Simulation summary

Sr2TiNbO6 (P4/mmm) by PBE -> unit-cell edge length a 5.658 Å, c lattice constant 4.012 Å, calculated density 5.326 g/cm3, nearest-neighbor distance averaged over all atoms 2.165 Å, mean separation ⟨d⟩ between niobium and its 6 closest neighbors 2.006 Å
Re3N (P-6m2) by PBEsol -> unit-cell edge length a 2.801 Å, c lattice constant 7.113 Å, calculated density 19.67 g/cm3, nearest-neighbor distance averaged over all atoms 2.281 Å, minimum nearest-neighbour distance 2.144 Å [experiment: a = 2.811, c = 7.154 Å]
MnPd2 (Pnma), chromium on the manganese site (CrMn), 1 out of 8 by PBEsol -> unit-cell edge length a 5.398 Å, b 3.922 Å, c lattice constant 8.044 Å, average bond length at the dopant site (12 nearest neighbors) 2.713 Å, ΔV/V (per-atom volumes) -0.144 %
TaWN2 (Pmm2) by PBEsol -> unit-cell edge length a 2.866 Å, b 2.886 Å, c lattice constant 15.00 Å